DFT results

LAK run on Nb₅P₆ in P6₃/mcm, no. 193 finished: density of states within about 0.4 eV of the Fermi energy = 0.414 states/eV per atom
PET-OMat-S (machine-learned potential) run on HfSiC₂ in P3m1, no. 156 finished: second-order elastic constant C44 = 13.35 GPa, Hill-averaged Poisson ratio = 0.371
PBEsol run on MnFe₂Ni₉ in P-3m1, no. 164, biaxial ε_∥ = +1.5%, (0001) plane finished: lattice parameter a = 5.016 Å, lattice parameter c = 6.006 Å, D_calc = 8.816 g/cm^3, mean distance to the closest neighbouring atom = 2.461 Å, d_min(Ni–first shell) = 2.455 Å, largest Ni–ligand distance in the first coordination shell = 2.525 Å
LDA run on AlB2-type HfB2 in P6/mmm, +1.6% biaxial strain in the (0001) plane finished: density of states within about 0.2 eV of the Fermi energy = 0.106 states/eV per atom, E_strain = 9.350 meV atom⁻¹, average of the two in-plane principal stresses (tension taken as positive) = 9.585 GPa
PET-OMAD-S (machine-learned potential) run on LuCu2Li in Fm-3m finished: aggregate compressional wave velocity V_P = 3.100 km s⁻¹, transverse wave speed c_T in a polycrystalline solid = 0.859 km s⁻¹, Debye temperature (elastic) = 115.1 K
PBEsol run on YSc₂InN₄ in P4/mmm, no. 123 finished: enthalpy of formation = -1.39 eV per atom
r²SCAN run on ordered In₀.₅Al₀.₅N in P3m1, no. 156 finished: lattice parameter a = 3.314 Å, lattice parameter c = 16.33 Å, D_calc = 5.448 g/cm^3, mean distance to the closest neighbouring atom = 1.963 Å, d_min(In–any atom) = 2.094 Å
PBE run on MgCdZn2O4 in Pm (remark: doubtful) finished: average ε_∞ = 4.118, orientationally averaged refractive index in the long-wavelength limit = 2.029
PET-OMat-S (machine-learned potential) run on CuPt-type In₀.₅Ga₀.₅P, [0001] axis strained uniaxially by +0.5% (remark: without LO-TO splitting) finished: maximum zone-center phonon frequency (no LO-TO splitting) = 335 1/cm; vs expt.: unstrained In0.5Ga0.5P (alloy, F-43m): highest zone-centre phonon = 372 cm⁻¹ (infrared transmission)
r²SCAN run on InGaAl₂O₆ in Cm, no. 8 finished: calculated direct band gap = 3.808 eV
MACE-MPA-0 (machine-learned potential) run on MgMnTi₄O₈ in F-43m, no. 216 finished: lowest ω_opt(Γ) (< 0 if imaginary) = 103.2 1/cm
PET-OMat-S (machine-learned potential) run on Si4GeSn3 in P2 finished: V/N = 26.2 Å3/atom
PET-OMat-S (machine-learned potential) run on SnC in R-3m finished: lowest ω_opt(Γ) (< 0 if imaginary) = 72.33 1/cm
PBE run on Ru₇Ni₃ in Amm2, no. 38, biaxial ε_∥ = +1.6%, (100) plane finished: lattice parameter a = 4.209 Å, length of lattice vector b = 2.733 Å, lattice parameter c = 23.11 Å, D_calc = 11.04 g/cm^3, mean distance to the closest neighbouring atom = 2.604 Å, d_min(Ni–first shell) = 2.559 Å
r²SCAN run on ordered Ta₀.₅Nb₀.₅Mo₂ in F-43m, no. 216 (remark: doubtful: it includes the strain energy of another functional's geometry) finished: enthalpy of formation = 0.07 eV per atom
LDA run on PdSTe in P3m1, no. 156, lattice fixed to that of HfSTe finished: density of states within about 0.2 eV of the Fermi energy = 0.426 states/eV per atom, average band velocity magnitude at E_F = 2.955 10⁵ m/s